| compound | space group | case | lab value | theory | remark | result |
|---|---|---|---|---|---|---|
| triclinic HgZnSeTe | P1 | P1 order with 58% unlike pairs | - | Stillinger-Weber (force field) | - | incompressibility 57 GPa |
| Sn2SiSe3S | Cc | - | - | MACE-MPA-0 (machine-learned potential) | - | Hill shear modulus 6.39 GPa; VRH Young's modulus 16.04 GPa; highest Γ-point phonon frequency of the simulation cell 495.3 cm⁻¹; energy relative to the Cm ordering with 56% unlike pairs -11.74 meV per atom; Poisson's ratio (Voigt–Reuss–Hill average) 0.255; polycrystalline P-wave velocity 2.151 km/s |
| orthorhombic MoNi3 | Pmmm | - | MoNi3 (Pmmn): volume = 11.90 Å³/atom (diffraction) | r2SCAN meta-GGA | - | mean atomic volume 12 Å3/atom |
| Al | - | - | bulk modulus = 75.2 GPa | PET-MAD-S 1.6 (machine-learned potential) | - | incompressibility 83 GPa |
| rock-salt LuBi | Fm-3m | -1.5% uniaxial strain along [001] | unstrained LuBi (Fm-3m): band gap = 0 eV (metallic, no gap) | DFT (PBEsol) | - | calculated E_g 0.0 eV |
| C16H12O2 | P21/c | - | volume = 9.81 Å³/atom (100 K, diffraction) | r2SCAN+D3(BJ) | doubtful: the cell isn't fully relaxed | mean atomic volume 10 Å3/atom |
| tetragonal In3Sb2As | I-4m2 | - | - | AM05 | - | calculated E_g 0.0 eV |
| tetragonal Ti3Mo4 | I4/mmm | at 10 GPa | - | r2SCAN meta-GGA | - | relative change in volume ΔV/V_0 -4.912 % |